Calculated properties

NaFeAs (P4/nmm, No. 129), +1% uniaxial strain along [001]; PET-OMat-S (machine-learned potential); lowest zone-center optical phonon frequency (negative if imaginary): 121.3 cm⁻¹
ordered NaBr0.75Cl0.25 (Pm-3m, No. 221), at 0.5 GPa; DFT (PBEsol); harmonic average of the effective mass of holes over crystal directions: 0.991 m_0
ScGe2BiSe5 (P3m1, No. 156), +2% biaxial strain in the (0001) plane, other dimensions held; rev-vdW-DF2 (remark: doubtful); average DOS within approximately ±0.2 eV of the Fermi level: 0.186 states/eV per atom
layered LiCoO2; DFT (r2SCAN) (remark: doubtful: it includes the strain energy of another functional's geometry); formation enthalpy: -1.79 eV atom⁻¹ [lab value: formation enthalpy -679.6 kJ/mol (powder, 300 K)]